Computed values

r2SCAN+rVV10 gives cubic perovskite SrFeO₃ (Pm3̄m) (biaxial ε∥ = -3%, (110) plane) a theoretical band gap of 0.0 eV. As measured, SrFeO3 (Pm-3m) has a band gap of 0.0 eV (film, ellipsometry). HSE06 gives La4Pd3O8 (I4/mmm) (+1.6% biaxial strain in the (001) plane, other dimensions held) a theoretical band gap of 0.0 eV. PBEsol gives monoclinic Ga₄PSb₃ (Cm) a theoretical band gap of 0.0 eV. PBEsol gives orthorhombic BeZn₃S₂Se₂ (Cmm2) (biaxial ε∥ = +1%, (001) plane) (remark: without LO-TO splitting) a highest zone-center phonon of 477 cm⁻¹. PET-OMat-S+D3(BJ) (machine-learned potential) gives orthorhombic BeZnTe₂ (Pmc2₁) an elastic Debye temperature of 262.2 K. r²SCAN predicts that trigonal RbNaHgF₆ (P312) (remark: without LO-TO splitting) has a highest zone-center phonon of 452 cm⁻¹. HSE06 predicts that orthorhombic InGa₂P₂As (Imm2) has a theoretical smallest direct gap of 1.531 eV. LDA predicts that tetragonal AgGa₃As₂Te₂ (P4̄m2) has a shear modulus (Hill average) of 24.50 GPa, a Young's modulus (Hill average) of 64.89 GPa, an elastic constant C11 of 96.45 GPa, an elastic constant C12 of 36.25 GPa, an elastic constant C13 of 49.22 GPa and an elastic constant C33 of 92.56 GPa. GW (G₀W₀@HSE06) predicts that trigonal SnHgS₂ (P3m1) has a theoretical band gap of 1.2 eV. PBEsol predicts that Zn3As2O8 (P-1) has a hole mass (harmonic mean over directions) of 1.688 m_e, a shear modulus (Hill average) of 31.43 GPa, a Young's modulus (Hill average) of 82.67 GPa, a Poisson's ratio (Hill average) of 0.315 and a longitudinal speed of sound in a polycrystal of 4.841 km/s. optB88-vdW predicts that AgAu3Al4 (I4mm) has a density of states within about 0.4 eV of the Fermi level of 0.274 states/eV per atom. r²SCAN predicts that tetragonal HfAg₅ (P4/mmm) has a resistivity times mean free path, ρλ (along c) of 15.52 10⁻¹⁶ Ω m². PET-OMAD-S (machine-learned potential) predicts that triclinic Ga₄In₂N₂Sb₃As (P1) has a formation energy of -0.1 eV per atom. PBEsol gives trigonal CsZnBiBr₆ (P312) a lowest optical phonon at the zone centre (negative if imaginary) of 24.40 cm⁻¹, a mean electronic relative permittivity of 3.618, a long-wavelength refractive index (mean over directions) of 1.902 and a birefringence (extraordinary less ordinary index) of -0.268. LDA gives InSbO2 (R-3m) a volume of 16 Å³ per atom. MS1 predicts that monoclinic FrInS₂ (C2/c) has a hole mass (harmonic mean over directions) of 1.670 m_e.